Computed values

In experiments on C4H3BrN2 (P21/c) at ambient pressure, the volume is 12.61 Å³/atom (193 K, diffraction).
Q: What does r2SCAN+D3(BJ) give for C4H3BrN2 (space group P21/c) (at 3 GPa)?
A: The V/N is 10.4 Å³ per atom.